Sr₂Mg₃Al (#194) by r2SCAN+rVV10 => volume 29 Å³/atom
kotoite-type Cd₃(BO₃)₂, nonmagnetic calculation by r²SCAN => density 5.83 g/cm³, cohesive energy 4.89 eV/atom
YAlC (#63), (101)-oriented surface by r²SCAN => work function 3.6 eV
Sr3Y(BO3)3 (R-3), interstitial Mg by r²SCAN (remark: for that concentration alone) => binding energy of one added Mg atom -3.46 eV
β-MoB (#63), (111)-oriented surface by RPBE (remark: on (111), next to B and Mo, at a higher saddle than the lowest, with the bond at 1.92 Å) => transition-state energy for splitting N2 in RPBE 1.23 eV
LaZnGa (#194) by r²SCAN => formation energy -0.6 eV/atom
Cd₃Se₂S (#9) by DD-RSH-CAM with spin-orbit coupling => calculated band gap 2.1 eV
NbOCl2 (Immm), no spin by r²SCAN => formation energy -2.1 eV/atom; vs experiment: NbOCl2 (C2): formation enthalpy -185 kcal/mol (298 K)
U₂Re₃Si₅ (#128) by r²SCAN => volume 17 Å³/atom
1T-ZrS₂ (#164) by r2SCAN+rVV10 => formation energy -1.8 eV/atom; vs experiment: formation enthalpy -577.4 kJ/mol (hexagonal, 298 K)
CaAu11Al (C2/m) by r²SCAN => shear modulus 18 GPa, Young's modulus 51 GPa
TiTc₂Sb (#225), (311)-oriented surface by GGA-PBEsol => surface energy 2.1 J/m2
Ag₂MgSiS₄ (#31) by an optimally tuned hybrid (PBE-based, with a spin-orbit correction) => calculated excess of the least direct gap over the band gap, by the optimally tuned hybrid 0.00 eV
RhSb3 (Im-3) by r2SCAN+rVV10 => volume 25 Å³/atom; vs experiment: volume 24.59 Å³/atom (diffraction)
CaSnF6 (R-3) by HSE => calculated least direct gap 8.13 eV
PtCd₇Si₈As₄P₁₂ (#1) by r2SCANh => calculated band gap 0.6 eV
HfNbGe (#139) by r²SCAN => formation energy -0.7 eV/atom
MgNi₁₅Si₈O₃₂ (#12) by r2SCAN+U => formation energy -2.1 eV/atom
RuCuZn₂ (#225) by r²SCAN => shear modulus 62 GPa, Young's modulus 167 GPa
CuAl₂S₄ (#227), (211)-oriented surface by r²SCAN => surface energy 0.4 J/m2
chalcopyrite AgAlTe₂, (110)-oriented surface by the study of adsorption in HSE06+D4 (starting from r2SCAN's structures) => adsorption energy of H by HSE06+D4 0.74 eV
NdRh2P2 (P4/nmm), (101) surface by r²SCAN => surface energy 1.2 J/m2
Zr₂Pt (#140), (312)-oriented surface by r²SCAN => work function 3.8 eV
Sr8Y3Cu8FeNb4O32 (Imm2) by r2SCAN+U => shear modulus 62 GPa, Young's modulus 162 GPa